First-principles data

When KNaZnCdSbP (space group P3m1) is calculated with DFT (PBEsol), the calculated bandgap energy is 0.17 eV. We ran DFT (PBEsol) on Hf2ZrSiC4 (space group P3m1) (P3m1 order with 10% unlike pairs) and found that its calculated bandgap energy is 0.91 eV. When ScAg<sub>2</sub>GaS<sub>4</sub> (space group P1) is calculated with HSE06 hybrid DFT, the calculated bandgap energy is 2.89 eV. When CSi<sub>3</sub> (space group Pmmn) is calculated with r2SCAN meta-GGA, the calculated bandgap energy is 0.00 eV. We ran HSE06+D3 on BaIn<sub>2</sub>O<sub>4</sub> (space group R-3m) (sheared by +1.8% between the [1-100] and [11-20] axes) and found that its calculated bandgap energy is 2.39 eV. Experiment gives unstrained BaIn2O4 (monoclinic, P21/c) a band gap of 2.8 eV (powder, diffuse reflectance). We ran HSE06 hybrid DFT on Mn<sub>3</sub>PtNi<sub>2</sub> (space group Pmma) and found that its calculated bandgap energy is 0.00 eV. We ran DFT (PBEsol) on Ba<sub>2</sub>ScBiO<sub>6</sub> (space group Fm-3m) and found that its calculated bandgap energy is 1.87 eV. We ran HSE06 hybrid DFT on YLuAu<sub>6</sub> (space group Pmm2) (-0.75% [001] uniaxial strain) and found that its calculated bandgap energy is 0.00 eV. When VPtSe4 (space group No. 12) is calculated with DFT (PBEsol), the calculated bandgap energy is 0.00 eV. When Cs<sub>2</sub>CdAsH (space group P2<sub>1</sub>/m) is calculated with HSE06 hybrid DFT, the calculated bandgap energy is 2.08 eV. We ran MS2 on PdTe (space group F-43m) and found that its calculated bandgap energy is 0.00 eV. When PdTe (NiAs type, P63/mmc) is measured, the band gap is 0 eV (a metal, no gap). When RuCo2NiGe2 (space group P3m1) is calculated with HSE03, the calculated bandgap energy is 0.00 eV. When α-NbPt<sub>3</sub> ((100)-plane biaxial strain: +1%, cell clamped out of plane) is calculated with r2SCAN meta-GGA, the calculated bandgap energy is 0.00 eV. When TiSi2-type TiGe<sub>2</sub> is calculated with HSE06 hybrid DFT, the calculated bandgap energy is 0.00 eV. When TiGe2 (Fddd) is measured, the band gap is 0 eV (metallic, no gap). We ran v2-sregTM on HfTiRhAu3 (space group No. 99) and found that its calculated bandgap energy is 0.00 eV. We ran HSE06 hybrid DFT on BaCu<sub>2</sub>SnS<sub>4</sub> (space group I222) (at 4 GPa) and found that its calculated bandgap energy is 1.74 eV. When BaCu2SnS4 (trigonal, P31) at ambient pressure is measured, the band gap is 1.88 eV. When CrAl (space group Fd-3m) is calculated with HISS, the calculated bandgap energy is 0.69 eV. We ran HSE06 hybrid DFT on SnMoO4 (space group I41md) (remark: doubtful) and found that its calculated bandgap energy is 0.54 eV. We ran DD-RSH-CAM on PdN2F14 (space group I4/m) (+4.5% biaxial strain in the (001) plane, other dimensions held) and found that its calculated bandgap energy is 9.82 eV. When LaCoInGaBi (space group P-1) (P-1 ordering) is calculated with HSE06 hybrid DFT, the calculated bandgap energy is 0.00 eV. We ran HSE12s+SOC on La<sub>2</sub>Cu<sub>2</sub>O<sub>5</sub> (space group Pbam) ((001)-plane biaxial strain: +1.2%) and found that its calculated bandgap energy is 0.00 eV. We ran QSGW on ScSeTe (space group P-1) and found that its calculated bandgap energy is 1.17 eV. We ran HSE06 hybrid DFT on ZnSe (space group P4<sub>2</sub>/mnm) ((100)-plane biaxial strain: -0.75%) and found that its calculated bandgap energy is 2.51 eV. As measured, unstrained ZnSe (phase not stated) has a band gap of 2.7 eV (300 K, direct; zincblende and wurtzite not distinguished). When C<sub>6</sub>H<sub>12</sub>N<sub>2</sub>PdS<sub>4</sub> (space group P-1) ((100)-plane biaxial strain: -1%) is calculated with HSE06+D3, the calculated bandgap energy is 3.42 eV. When ordered Sr<sub>0.5</sub>Ca<sub>0.5</sub>F<sub>2</sub> (space group Cmcm) is calculated with HSE06 hybrid DFT, the calculated bandgap energy is 7.44 eV. We ran r2SCAN meta-GGA on MnFe2PtPd2 (space group P4mm) (on the lattice of MnFe2PtNi2) and found that its calculated bandgap energy is 0.00 eV. When FeTi<sub>2</sub>S<sub>4</sub> (space group Fd-3m) (at 2 GPa) is calculated with DFT (PBEsol), the calculated bandgap energy is 0.00 eV. When BaSr2FeO5 (space group Immm) (spins alternating (001) planes) is calculated with HSE06 hybrid DFT, the calculated bandgap energy is 0.00 eV. We ran DSH on Rb2CaSe2O8 (space group R-3m) (-0.75% biaxial strain in the (0001) plane) and found that its calculated bandgap energy is 8.61 eV. When YAu<sub>2</sub>Al<sub>2</sub> (space group I4/mmm) is calculated with DFT-LDA, the calculated bandgap energy is 0.00 eV. When Ag<sub>4</sub>SnSiS<sub>2</sub>Te<sub>4</sub> (space group Cm) (+1.2% [010] uniaxial strain) is calculated with sX-LDA, the calculated bandgap energy is 0.58 eV. When TaAg5Zn4 (space group P4/mmm) is calculated with HSE06 hybrid DFT, the calculated bandgap energy is 0.00 eV.